{"formula": "tetragonal TiCaO3", "experiment": "volume = 11.76 Å³/atom (298 K, diffraction)", "xc": "r2SCAN", "mean atomic volume [Å3/atom]": 11.2}
{"formula": "Mo3ZrN4", "sg": "P2/m, monoclinic", "xc": "MACE-MPA-0 (machine-learned potential)", "mean atomic volume [Å3/atom]": 10.7}
{"formula": "AgCu3Br4", "sg": "P-43m, cubic", "case": "(001) biaxial strain, ε = -1%", "xc": "CHGNet 0.3.0+D3(BJ) (machine-learned potential)", "mean atomic volume [Å3/atom]": 23.7}
{"formula": "AlGa2N3", "sg": "P3m1", "xc": "PBE+D3(BJ)", "mean atomic volume [Å3/atom]": 10.6}
{"formula": "L12 Pt3Y", "sg": "Pm-3m, cubic", "experiment": "volume = 16.93 Å³/atom (diffraction)", "xc": "PBEsol", "mean atomic volume [Å3/atom]": 16.7}
{"formula": "SrRuS3", "sg": "Imma", "xc": "MACE-MPA-0 (machine-learned potential)", "remark": "doubtful: it relaxed to a cell whose proportions differ from the given one's by over 8%", "mean atomic volume [Å3/atom]": 20.4}
{"formula": "AgIrMoW", "sg": "Pmm2, orthorhombic", "xc": "SevenNet-0 (machine-learned potential)", "remark": "doubtful: it relaxed to a cell whose proportions differ from the given one's by over 8%", "mean atomic volume [Å3/atom]": 15.7}
{"formula": "W", "experiment": "volume = 15.85 Å³/atom (298 K, diffraction)", "xc": "PBE+SOC", "mean atomic volume [Å3/atom]": 16.2}
{"formula": "Co2Ir", "sg": "P-3m1, trigonal", "xc": "MACE-MPA-0 (machine-learned potential)", "remark": "not the ground state", "mean atomic volume [Å3/atom]": 12.4}
{"formula": "VZrSiGe", "sg": "Pmm2, orthorhombic", "xc": "PET-MAD-S 1.6 (machine-learned potential)", "mean atomic volume [Å3/atom]": 16.3}
{"formula": "NiAs-type MnO", "experiment": "MnO (Fm-3m): volume = 10.99 Å³/atom (diffraction)", "xc": "PET-OMat-S (machine-learned potential)", "mean atomic volume [Å3/atom]": 11.6}
{"formula": "ordered Ba0.5Ca0.5FI", "sg": "R3m, rhombohedral", "xc": "SevenNet-l3i5 (machine-learned potential)", "mean atomic volume [Å3/atom]": 31.1}
{"formula": "GaAlB3N5", "sg": "R3m", "case": "-0.75% biaxial strain in the (11-20) plane", "xc": "PBEsol", "mean atomic volume [Å3/atom]": 7.7}
{"formula": "MnHgTe2", "sg": "Pmmm, orthorhombic", "xc": "PBEsol", "remark": "doubtful", "mean atomic volume [Å3/atom]": 25.2}
{"formula": "C40 VSi2", "sg": "P6_222, hexagonal", "experiment": "volume = 12.82 Å³/atom (diffraction)", "xc": "PBEsol", "mean atomic volume [Å3/atom]": 12.5}
{"formula": "pyrochlore TaAgO3", "sg": "Fd-3m, cubic", "case": "(110) biaxial strain, ε = +1.2%", "experiment": "unstrained TaAgO3 (R3c): volume = 12.10 Å³/atom (diffraction)", "xc": "PBE", "mean atomic volume [Å3/atom]": 14.8}
{"formula": "HfMo5CN5", "sg": "P3m1", "case": "-1.5% biaxial strain in the (11-20) plane", "xc": "PET-OMAD-S (machine-learned potential)", "mean atomic volume [Å3/atom]": 10.0}
{"formula": "α-quartz SiO2", "sg": "P3_221, trigonal", "experiment": "volume = 12.56 Å³/atom (diffraction)", "xc": "revPBE", "mean atomic volume [Å3/atom]": 13.8}
{"formula": "FeBiO3", "sg": "R3m, rhombohedral", "case": "at a pressure of 8 GPa", "experiment": "FeBiO3 (R3c) at ambient pressure: volume = 12.47 Å³/atom (295 K, diffraction)", "xc": "PBEsol", "mean atomic volume [Å3/atom]": 10.9}
{"formula": "ordered In0.5Al1.5O3", "sg": "R3, rhombohedral", "xc": "LDA", "mean atomic volume [Å3/atom]": 9.3}
{"formula": "Ni4Y3GdSb4", "sg": "P-43m, cubic", "xc": "PBEsol", "mean atomic volume [Å3/atom]": 20.7}
{"formula": "ordered Ge0.5Sn0.5Se0.75S0.25", "sg": "I4/mmm, tetragonal", "case": "at a pressure of 1 GPa", "xc": "r2SCAN", "mean atomic volume [Å3/atom]": 23.8}
{"formula": "Ga2In2SiO8", "sg": "C2/m, monoclinic", "xc": "PBEsol", "mean atomic volume [Å3/atom]": 12.3}
{"formula": "ordered Si0.5Ge0.5", "sg": "Pmma, orthorhombic", "xc": "Tersoff (force field)", "mean atomic volume [Å3/atom]": 21.3}